Calculated properties

Task: estimate the PBEsol result for In$_2$AlP$_2$As (No. 119) (remark: without LO-TO splitting).
Answer: highest optical phonon frequency at Γ 395 cm⁻¹

Task: estimate the r2SCAN result for IrCuAl$_3$ intermetallic (No. 156) (remark: without LO-TO splitting).
Answer: highest optical phonon frequency at Γ 380 cm⁻¹

Task: estimate the GFN1-xTB (tight binding) result for rock-salt TiN (Fm-3m) (+2.4% uniaxial strain along [111]) (remark: without LO-TO splitting).
Answer: highest optical phonon frequency at Γ 277 cm⁻¹

Task: estimate the PBEsol result for the lithium bismuth selenide LiBiSe$_2$ (No. 166) (remark: without LO-TO splitting).
Answer: highest optical phonon frequency at Γ 230 cm⁻¹

Task: estimate the r2SCAN result for Mg2Si (Fm-3m) (remark: without LO-TO splitting).
Answer: highest optical phonon frequency at Γ 286 cm⁻¹
As measured, it has a highest zone-centre phonon of 266.9 cm⁻¹ (300 K, infrared-active TO mode).

Task: estimate the PBEsol result for rock-salt LiCl (Fm-3m) (remark: without LO-TO splitting).
Answer: highest optical phonon frequency at Γ 207 cm⁻¹
In the lab, LiCl (Fm-3m) shows a highest zone-centre phonon of 201 cm⁻¹ (film, far-infrared transmission).

Task: estimate the PBEsol result for the cadmium oxide CdO (No. 225) (-1.5% biaxial strain in the (111) plane) (remark: without LO-TO splitting).
Answer: highest optical phonon frequency at Γ 271 cm⁻¹
As measured, unstrained CdO (rocksalt, Fm-3m) has a highest zone-centre phonon of 262 cm⁻¹ (infrared measurements).

Task: estimate the r2SCAN result for PdAgSn$_2$ intermetallic (No. 164) (remark: without LO-TO splitting).
Answer: highest optical phonon frequency at Γ 184 cm⁻¹

Q: What does PET-MAD-S 1.6 (machine-learned potential) give for MoSiC$_2$ (No. 160) (remark: without LO-TO splitting)?
A: The highest optical phonon frequency at Γ is 766 cm⁻¹.

Q: What does PBEsol give for Ta$_2$WIr intermetallic (No. 123) (remark: without LO-TO splitting)?
A: The highest optical phonon frequency at Γ is 188 cm⁻¹.

Task: estimate the PBEsol result for zinc-blende Si$_{0.5}$Ge$_{0.5}$ (No. 216) (-1.6% biaxial strain in the (001) plane) (remark: without LO-TO splitting).
Answer: highest optical phonon frequency at Γ 420 cm⁻¹
When Si0.5Ge0.5 (diamond-type random alloy, Fd-3m) is measured, the highest zone-centre phonon is 490 cm⁻¹ (film, 300 K, Raman scattering).

Q: What does PET-OMAD-S (machine-learned potential) give for B2 RuAl (No. 221) (at 2.5 GPa) (remark: without LO-TO splitting)?
A: The highest optical phonon frequency at Γ is 324 cm⁻¹.